Computed values

Compound	Space group	Case	measured	Method	Remark	Result
MoTaS2Se2	-	2D form, +4% uniaxial strain along the shortest lattice vector	-	r2SCAN+rVV10	doubtful	work function Φ 6.0 eV
Pb4GaTaO8	Cmmm	on the lattice of Ba4GaTaO8	-	r²SCAN	-	average distance from each atom to its closest neighbor 2.196 Å; average nearest-neighbor distance at the 9-coordinate Pb site 2.831 Å
CuPtCo3	R3m	7.5 GPa	-	PBEsol	-	net magnetization 1.1 μB/atom
CuPdCoFe3	P3m1	-	-	HISS	-	DOS near EF (about ±0.2 eV) 0.343 states/eV per atom; spin polarization near the Fermi level -39.73 %; largest local spin magnetic moment μ_spin 3.272 Bohr magnetons
CHN5O3	Cc	uniaxial strain ε = -0.8% along [001]	-	LDA	-	theoretical Eg (direct) 3.159 eV
dimercury diiodide (HgI)	I4/mmm	-	-	G0W0+BSE	-	index of refraction at 589 nm (excitons included) 3.145
Pd5Y2Si2	P4/mmm	-	-	PBEsol	-	lowest ω_opt(Γ) (< 0 if imaginary) 89.77 cm⁻¹
C8H5ClN2O6	P-1	-	a = 4.858, b = 9.444, c = 11.369 Å (single crystal, 93 K, single-crystal X-ray diffraction, on the paper's own axes)	rVV10	-	length of lattice vector a 4.783 Å; cell parameter along the b axis 9.405 Å; c-axis length 11.28 Å; ρ 1.788 g/cm^3; average distance from each atom to its closest neighbor 1.239 Å